Computed values

Within r2SCAN, Mg3Ir [P63/mmc] is found to have an atomic volume of 18.3 Å³ per atom. As measured, it has a volume of 18.43 Å³/atom (diffraction).

SmCe [P4/mmm, tetragonal] was studied in PET-OMat-S (machine-learned potential), where its atomic volume equals 31.7 Å³ per atom.

Cu₂Cd [P6₃/mmc, hexagonal] (+2% uniaxial deformation along [112̄0]) was studied in PET-OMat-S (machine-learned potential), where its atomic volume equals 14.9 Å³ per atom.

Within PBE, MoReS₆ [P4/m, tetragonal] (at p = 4 GPa) is found to have an atomic volume of 20.1 Å³ per atom.

Mg2Cu [P6222] (+2% uniaxial strain along [1-100]) was studied in PET-MAD-S 1.6 (machine-learned potential), where its atomic volume equals 17.9 Å³ per atom. Experiment gives unstrained Mg2Cu (Fddd) a volume of 18.22 Å³/atom (diffraction).

Hf₉ReMn₃As [P6₃/mmc, hexagonal] was studied in PBE, where its atomic volume equals 18.9 Å³ per atom.

Co₃Ni [P6₃/mmc, hexagonal] was studied in PBEsol, where its atomic volume equals 10.3 Å³ per atom.

Pd (-1% isotropic strain within the (001) plane) was studied in PBE, where its atomic volume equals 15.4 Å³ per atom. In experiments on unstrained Pd (Fm-3m), the volume is 14.71 Å³/atom (diffraction).

SiGe [C2/c] was studied in Tersoff (force field), where its atomic volume equals 21.3 Å³ per atom.

PtAu [P-6m2] was studied in PBEsol, where its atomic volume equals 16.1 Å³ per atom.

Ba3Ti2SnO9 [Cmmm] was studied in RPBE, where its atomic volume equals 14.0 Å³ per atom.

Within GFN1-xTB (tight binding), Sn [Fm-3m] is found to have an atomic volume of 20.1 Å³ per atom. Experiment gives Sn (I41/amd) a volume of 27.05 Å³/atom (diffraction).

ordered PbTi₀.₅Hf₀.₅O₃ [I4mm, tetragonal] was studied in PBE, where its atomic volume equals 13.7 Å³ per atom.

Within PBEsol, TaTi₄C₅ [R3̄m, rhombohedral] (-1.5% isotropic strain within the (0001) plane) is found to have an atomic volume of 9.9 Å³ per atom.

Within PBEsol, ordered Ge₀.₅Si₀.₅O₂ [P2₁, monoclinic] (-0.5% isotropic strain within the (001) plane) is found to have an atomic volume of 14.6 Å³ per atom.

Hf2SSe3 [P3m1] (+2% biaxial strain in the (0001) plane) was studied in MACE-MPA-0+D3(BJ) (machine-learned potential), where its atomic volume equals 24.1 Å³ per atom.

Within MACE-MPA-0 (machine-learned potential), ZrO₂ [Pbcn, orthorhombic] is found to have an atomic volume of 13.0 Å³ per atom. Experimentally, ZrO2 (P21/c) has a volume of 11.72 Å³/atom (diffraction).

Within PBE, B2 IrAl [Pm-3m] is found to have an atomic volume of 13.7 Å³ per atom.

Within PBE+U, RbNiPO₄ [Pna2₁, orthorhombic] is found to have an atomic volume of 15.9 Å³ per atom.

Within SevenNet-l3i5 (machine-learned potential), LaAlO3 [Imma] (at 9 GPa) is found to have an atomic volume of 10.7 Å³ per atom. Experimentally, LaAlO3 (Pm-3m) at ambient pressure has a volume of 11.08 Å³/atom (diffraction).

Within PBE+U, YV₄Mn₃O₁₂ [C2/m, monoclinic] is found to have an atomic volume of 10.8 Å³ per atom.

Within MACE-MPA-0 (machine-learned potential), InLuO₃ [P3m1, trigonal] is found to have an atomic volume of 12.8 Å³ per atom.

In₅GaN₆ [P3m1, trigonal] was studied in r2SCAN, where its atomic volume equals 14.9 Å³ per atom.

ordered Al₀.₂₅In₀.₇₅N [Cm, monoclinic] (-2.25% isotropic strain within the (010) plane) was studied in LDA, where its atomic volume equals 13.5 Å³ per atom.